Calculations on Ti2CN in R-3m with r²SCAN yield a volume of 9.8 Å³ per atom. Calculations on thallium fluoride in Pbcm with HSE06 yield a volume of 25.3 Å³ per atom. Experiment gives TlF (Pbcm) a volume of 21.68 Å³/atom (diffraction). Calculations on Lu2SiCl2 in R-3m with r2SCAN+rVV10 yield a volume of 24.4 Å³ per atom. Calculations on Fe8N in I4/mmm with r²SCAN yield a volume of 11.2 Å³ per atom. Calculations on NdRu2Ir2B4 in P-4 with r2SCAN+rVV10 yield a volume of 12.6 Å³ per atom. With HSE06, we obtain for Li2SiS3 in Cmc21 a volume of 19.5 Å³ per atom. With r²SCAN, we obtain for NaBaCd4As4 in P2/m a volume of 26.5 Å³ per atom. Calculations on Y2Ru2I in P63/mmc with r2SCAN+rVV10 yield a volume of 26.0 Å³ per atom. Calculations on alpha-beryllium sulfate with r2SCAN+rVV10 yield a volume of 11.3 Å³ per atom. When it is measured, the volume is 11.59 Å³/atom (diffraction). Calculations on LiCdAl3As4 in P63mc with HSE06+D3 yield a volume of 21.1 Å³ per atom. With r²SCAN, we obtain for Ba3Cu2Sc2O5S2 in I4/mmm a volume of 16.7 Å³ per atom. With r²SCAN, we obtain for NbBO4 in I41/amd a volume of 8.9 Å³ per atom. When it is measured, the volume is 8.81 Å³/atom (diffraction). With PBEsol, we obtain for Li2HfN2 in P-3m1 a volume of 9.8 Å³ per atom. Calculations on Y3Tl4Ge in I4/mcm with r²SCAN yield a volume of 25.6 Å³ per atom. With PBEsol, we obtain for BaNi2Si in P6_3/mmc a volume of 19.2 Å³ per atom. Calculations on rubidium cyanate in Pnma with r²SCAN yield a volume of 22.8 Å³ per atom.